DFT results

## tetragonal AlZnCuNi (#99)
PBEsol results
min. optical phonon freq. at Γ (imag. as negative): 158.2 1/cm
phonon contribution to the basal-plane electrical resistivity at 300 K: 6.034 μΩ·cm
c-axis resistivity due to electron-phonon scattering at 300 K: 6.634 μΩ·cm
electron-phonon interaction constant lambda: 0.293
electronic mean free path at T = 300 K: 14.64 nm

## monoclinic WMoGe2Si2 (#12)
HSE06 results
calculated band-gap energy: 0.00 eV

## orthorhombic ordered Sn0.5Si0.5O2 (#20)
SCAN results
electron effective mass: 0.53 mₑ

## hexagonal CuScSi (#194), (0001) in-plane biaxial strain of +1.6%
r2SCAN-L results
volume: 16.2 Å³/atom

## trigonal Mn2ZrO6 (#162), at 7.5 GPa
r²SCAN results
remark: not the ground state
maximum spin magnetic moment on a single atom: 2.582 μ_B

## orthorhombic InHg2KSe4 (#23)
PBEsol results
B_0: 19 GPa

## L21 SnPd2Ti
HSE06 results
volume: 16.4 Å³/atom

## Mo6IrAl (Pm-3)
vdW-DF-cx results
remark: doubtful
DOS near E_F (about ±0.2 eV): 1.051 states/eV per atom

## Y2ZrInN (P4/mmm)
r2SCAN+rVV10 results
DOS near E_F (about ±0.2 eV): 0.576 states/eV per atom

## D019 GaFe3 (#194), (10-10) in-plane biaxial strain of +0.8%
r²SCAN results
volume: 12.1 Å³/atom
experiment: unstrained GaFe3 (Pm-3m): volume = 12.67 Å³/atom (diffraction)

## orthorhombic NbY3O7 (#63)
B3LYP results
calculated E_g^dir: 4.834 eV

## rhombohedral AlGaTe3 (#161)
r²SCAN results
VRH shear modulus G: 19.30 GPa
Young's modulus (Voigt–Reuss–Hill average): 51.93 GPa
single-crystal elastic constant C11: 90.02 GPa
single-crystal elastic constant C12: 48.80 GPa
single-crystal elastic constant C13: 32.18 GPa
single-crystal elastic constant C33: 98.00 GPa

## Ba2ZrPbO6 (Fm-3m), -1% uniaxial strain along [111]
WC results
ΔE vs. the undeformed cell: 0.918 meV/atom
uniaxial stress (tension positive): -1.928 GPa

## rhombohedral Ga4CdSb4Te (#160), constrained to the CdGa4Bi4Te lattice
PET-OMat-S+D3(BJ) (machine-learned potential) results
remark: without LO-TO splitting
highest Γ-point phonon frequency: 194 1/cm

## hexagonal Pt5Er (#191)
WC results
remark: doubtful
DOS near E_F (about ±0.2 eV): 1.365 states/eV per atom

## PbZn3Se2Te2 (Cm)
r²SCAN results
min. optical phonon freq. at Γ (imag. as negative): 27.44 1/cm